At the PET-MAD-S 1.6 (machine-learned potential) level, trigonal MgHg5S3Se3 in P3m1, no. 156 (remark: without LO-TO splitting) shows a top zone-centre optical mode of 300 1/cm. At the DFT-r2SCAN level, B20 cobalt monogermanide in P2_13, no. 198 (at 15 GPa) (remark: without LO-TO splitting) shows a top zone-centre optical mode of 335 1/cm. Experiment gives unstrained HgSe (F-43m) a highest zone-centre phonon of 132 cm⁻¹ (far-infrared reflectivity). At the DFT-PBEsol level, cinnabar-type mercury(II) selenide (+4.5% biaxial strain in the (10-10) plane, other dimensions held) (remark: without LO-TO splitting) shows a top zone-centre optical mode of 217 1/cm. At the SevenNet-0 (machine-learned potential) level, tetragonal GeSi9 in I-4, no. 82 (remark: without LO-TO splitting) shows a top zone-centre optical mode of 405 1/cm. At the PBE+D3(BJ) level, beta-tellurium(VI) oxide (at 10 GPa) (remark: without LO-TO splitting) shows a top zone-centre optical mode of 700 1/cm. According to MACE-MPA-0 (machine-learned potential), orthorhombic GaAlSb2 in Pmc2_1, no. 26 (+1.8% shear strain between [100] and [010]) (remark: without LO-TO splitting) has a top zone-centre optical mode of 286 1/cm. Experimentally, unstrained AgF (Fm-3m) has a zone-centre TO phonon of 176 cm⁻¹ (low temperature). At the optB88-vdW level, NaCl-type argentous fluoride (-2.4% uniaxial strain along [001]) (remark: doubtful; without LO-TO splitting) shows a top zone-centre optical mode of 211 1/cm. At the Stillinger-Weber (force field) level, trigonal Cd2Hg2S3Se in P3m1, no. 156 (-2% biaxial strain in the (10-10) plane) (remark: without LO-TO splitting) shows a top zone-centre optical mode of 376 1/cm. According to PBE+D3(BJ), MoSeTe in P-6m2 (remark: without LO-TO splitting) has a top zone-centre optical mode of 336 1/cm. According to DFT-r2SCAN, orthorhombic GeSi3O8 in Immm, no. 71 (+1.5% biaxial strain in the (010) plane) (remark: without LO-TO splitting) has a top zone-centre optical mode of 908 1/cm. In experiments on AlAs (zinc blende, F-43m), the highest zone-centre phonon is 363 cm⁻¹ (Raman). At the DFT-PBEsol level, wurtzite aluminium arsenide (remark: without LO-TO splitting) shows a top zone-centre optical mode of 357 1/cm. According to EAM (force field), trigonal CoFeNi in P3m1, no. 156 (remark: without LO-TO splitting) has a top zone-centre optical mode of 266 1/cm. According to PET-MAD-S 1.6 (machine-learned potential), TiPtSi in Pnma (remark: without LO-TO splitting) has a top zone-centre optical mode of 429 1/cm. At the PET-OMat-S (machine-learned potential) level, hexagonal Ni7Al2Sn2 in P-6m2, no. 187 (remark: without LO-TO splitting) shows a top zone-centre optical mode of 312 1/cm. According to PBEsol+D3(BJ)+U, tetragonal ZnCdTe2 in P-4m2, no. 115 (+2.4% biaxial strain in the (001) plane) (remark: without LO-TO splitting) has a top zone-centre optical mode of 179 1/cm. As measured, Ge3Si7 (alloy, Fd-3m) has a highest zone-centre phonon of 499 cm⁻¹ (film, Raman). According to GFN1-xTB (tight binding), rhombohedral Ge3Si7 in R3m, no. 160 (remark: without LO-TO splitting) has a top zone-centre optical mode of 438 1/cm. At the DFT (LDA) level, CuAu-ordered GaAlN2 in P-4m2 (remark: without LO-TO splitting) shows a top zone-centre optical mode of 706 1/cm. According to vdW-DF-cx, trigonal Cu2GaInO4 in P-3m1, no. 164 (remark: without LO-TO splitting) has a top zone-centre optical mode of 718 1/cm. According to PET-OMat-S (machine-learned potential), Sc7GaN8 in C2/m (remark: without LO-TO splitting) has a top zone-centre optical mode of 633 1/cm. At the PET-MAD-S 1.6 (machine-learned potential) level, Au4InGe in P-6m2 (remark: without LO-TO splitting) shows a top zone-centre optical mode of 147 1/cm. According to DFT-PBE, SrH2 in Fm-3m (remark: without LO-TO splitting) has a top zone-centre optical mode of 847 1/cm. According to DFT-PBE, TiAgAl in P3m1 (remark: without LO-TO splitting) has a top zone-centre optical mode of 283 1/cm. According to PET-MAD-S 1.6 (machine-learned potential), TiGeSi4N8 in Pm (remark: without LO-TO splitting) has a top zone-centre optical mode of 1034 1/cm. At the PET-OMat-S (machine-learned potential) level, monoclinic Ag2PbHfS4 in C2/m, no. 12 (remark: without LO-TO splitting) shows a top zone-centre optical mode of 294 1/cm.